First-principles data

Task: estimate the optB86b-vdW result for AlTa3 in Cmcm, orthorhombic.
Answer: calculated band gap 0.0 eV
As measured, AlTa3 (phase not stated) has a band gap of 0 eV (metallic, no gap).

Q: What does HSE06 hybrid DFT give for ordered Mg0.5Zn0.5Se in Cmmm, orthorhombic (1 + 1 superlattice)?
A: The ΔE_f is -1.1 eV per atom.

Q: What does DFT (PBEsol) give for Pt2NiCo in Pmmm, orthorhombic (1 + 1 superlattice)?
A: The polycrystalline longitudinal sound velocity is 5.017 km s⁻¹, the transverse wave speed c_T in a polycrystalline solid is 2.697 km s⁻¹ and the Θ_D (elastic) is 382.5 K.

Q: What does PET-OMat-S (machine-learned potential) give for Co2Rh2RuAg in Pmm2, orthorhombic (1 + 1 superlattice)?
A: The Θ_D (elastic) is 383.0 K.

Task: estimate the HSE06 hybrid DFT result for GaHf2C in R-3m, rhombohedral.
Answer: ΔE_f -0.8 eV per atom

Q: What does HSE06 hybrid DFT give for In3AgLa in I4mm, tetragonal?
A: The ΔE_f is -0.5 eV per atom.

Q: What does r2SCAN meta-GGA give for CoAg2NiAl4 in Pmmm?
A: The magnetic moment per atom is 0.1 μ_B/atom.

Q: What does AM05+U give for USTe in P4/nmm, tetragonal?
A: The maximum site-projected spin moment is 2.197 Bohr magnetons.

Q: What does r2SCAN meta-GGA give for ordered Sn3Te0.5Se0.5 in Pmmm, orthorhombic (1 + 1 superlattice)?
A: The average volume per atom is 29 Å^3/atom.

Q: What does r2SCAN meta-GGA give for PbSnRh10 in Cmmm, orthorhombic (1 + 1 superlattice)?
A: The average volume per atom is 15 Å^3/atom.

Q: What does r2SCAN meta-GGA give for BaAuSi in P-6m2?
A: The N(E) within ~0.4 eV of E_F is 0.664 states/eV per atom.

Task: estimate the PET-OMat-S (machine-learned potential) result for CsSnI3 in R3m.
Answer: average volume per atom 51 Å^3/atom
Measurements on CsSnI3 (Pnma) find a volume of 43.59 Å³/atom (300 K, diffraction).

Q: What does LAK give for ZrHfTeSe in Pm, monoclinic (1 + 1 superlattice)?
A: The N(E) within ~0.4 eV of E_F is 0.341 states/eV per atom.

Q: What does HSE06 hybrid DFT give for SnIn2LiSr in I4mm, tetragonal?
A: The calculated band gap is 0.0 eV.

Q: What does r2SCAN meta-GGA give for BiUTe in P4/nmm, tetragonal?
A: The average volume per atom is 31 Å^3/atom.

Task: estimate the DFT-LDA result for Cr2C in I4/mcm, tetragonal (remark: doubtful: it includes the strain energy of another functional's geometry).
Answer: ΔE_f 0.0 eV per atom

Q: What does DFT (PBEsol) give for SrCuGaN in P4/nmm?
A: The calculated band gap is 0.0 eV.

Task: estimate the HSE06 hybrid DFT result for ZnAuPt2Sr4 in P-6m2, hexagonal (remark: doubtful: it includes the strain energy of another functional's geometry).
Answer: ΔE_f -0.6 eV per atom

Q: What does r2SCAN+D3(BJ) give for a free-standing 2D crystal of NbS2H?
A: The E_vac − E_VBM is 6.9 eV.

Task: estimate the rev-vdW-DF2 result for Al2SeSBrCl in Pm (1 + 1 superlattice).
Answer: ΔE_f -1.3 eV per atom

Q: What does r2SCAN meta-GGA give for A15 Mo3Si in Pm-3n?
A: The ΔE_f is -0.3 eV per atom.
Experiment gives Mo3Si (Pm-3n) a formation enthalpy of -118.4 kJ/mol (298 K, thermochemical tables).

Q: What does r2SCAN+D3(BJ)-ATM+SOC give for ordered Mo3Mg0.5Cd0.5 in P-4m2, tetragonal (2 + 2 superlattice)?
A: The average volume per atom is 16 Å^3/atom.

Q: What does SevenNet-0 (machine-learned potential) give for BaMg2AuZn in I4mm (remark: doubtful: it relaxed to a cell whose proportions differ from the given one's by over 8%)?
A: The C44 is 15.11 GPa, the Hill-averaged Poisson ratio is 0.371, the polycrystalline longitudinal sound velocity is 2.882 km s⁻¹, the transverse wave speed c_T in a polycrystalline solid is 1.304 km s⁻¹ and the Θ_D (elastic) is 146.8 K.

Q: What does SevenNet-0 (machine-learned potential) give for Bi2NbTaTi2 in P21/m, monoclinic (2 + 2 superlattice)?
A: The ΔE_f is 0.0 eV per atom.

Task: estimate the DFT (PBEsol) result for NiPdB in P4/mbm (1 + 1 superlattice).
Answer: average volume per atom 10 Å^3/atom

Task: estimate the N12 result for Mg2PN3 in Cmc21.
Answer: harmonic average of the effective mass of holes over crystal directions 1.209 mₑ

Task: estimate the WC result for Mo6Nb4TiTa in Cmmm, orthorhombic (1 + 1 superlattice).
Answer: calculated band gap 0.0 eV

Q: What does optB88-vdW give for CdCu2AuSc4 in R-3m, rhombohedral (remark: doubtful: it includes the strain energy of another functional's geometry)?
A: The ΔE_f is -0.4 eV per atom.

Task: estimate the PET-OMat-S (machine-learned potential) result for CuLaCaSe3 in P21/m, monoclinic.
Answer: ΔE_f -1.5 eV per atom

Task: estimate the optB86b-vdW result for Sn2Ca6O in P-3m1, trigonal.
Answer: calculated band gap 0.0 eV

Task: estimate the r2SCAN+rVV10 result for NaLaNiCuAs2 in P3m1 (1 + 1 superlattice).
Answer: average volume per atom 20 Å^3/atom

Q: What does MS-B86bl give for FeZr2 in I4/mmm, tetragonal?
A: The ΔE_f is -0.1 eV per atom.